Ga2AgAu2 (space group P-3m1)
functional: r²SCAN
density of states within about 0.2 eV of the Fermi level: 0.268 states/eV per atom

beta-MoB2 (space group R-3m)
functional: rSCAN
density of states within about 0.2 eV of the Fermi level: 0.301 states/eV per atom

La2Fe2O3S2 (space group I4/mmm)
functional: GGA-PBEsol
density of states within about 0.2 eV of the Fermi level: 0.536 states/eV per atom
spin polarisation near the Fermi level: -17.40 %
largest spin moment on one atom: 2.833 μB
measured: ordered moment = 3.3 μB (anti-Sr2MnO2Mn2Sb2 type, tetragonal, for Fe, 1.8 K, neutron powder diffraction)

MoSi (space group P4/nmm)
functional: HSE
density of states within about 0.2 eV of the Fermi level: 0.228 states/eV per atom
mean Fermi velocity: 5.563 10⁵ m/s

SnPbSi (space group Imm2)
functional: r2SCAN+SOC
density of states within about 0.2 eV of the Fermi level: 0.155 states/eV per atom

InBa5 (space group P4/mmm), -2.4% biaxial strain in the (100) plane
functional: r2SCAN+SOC
density of states within about 0.2 eV of the Fermi level: 1.440 states/eV per atom
energy relative to the unstrained cell: 5.203 meV/atom
mean in-plane stress, positive in tension: -0.609 GPa

Al2La2Te (space group R-3m)
functional: r²SCAN
density of states within about 0.2 eV of the Fermi level: 0.472 states/eV per atom
Drude plasma energy (mean over directions): 2.594 eV
Drude plasma energy (in the basal plane): 2.689 eV
Drude plasma energy (along c): 2.392 eV
resistivity times mean free path, ρλ (mean over directions): 29.66 10⁻¹⁶ Ω m²
resistivity times mean free path, ρλ (in the basal plane): 26.88 10⁻¹⁶ Ω m²

Zr2CoSi2 (space group C2/m)
functional: MS-PBEl
density of states within about 0.2 eV of the Fermi level: 0.686 states/eV per atom

CoTaSi (space group Cmcm)
functional: HSE
density of states within about 0.2 eV of the Fermi level: 0.348 states/eV per atom

CdPt (space group P4/nmm)
functional: WC
density of states within about 0.2 eV of the Fermi level: 0.488 states/eV per atom

Cd3Co2Ni (space group P4/mmm), on the lattice of NiCo2Al3
functional: HSE
density of states within about 0.2 eV of the Fermi level: 0.354 states/eV per atom
spin polarisation near the Fermi level: -22.30 %
largest spin moment on one atom: 1.455 μB

Zn2SnPbSb4 (space group I-4), at 6 GPa
functional: r2SCAN+SOC
density of states within about 0.2 eV of the Fermi level: 0.049 states/eV per atom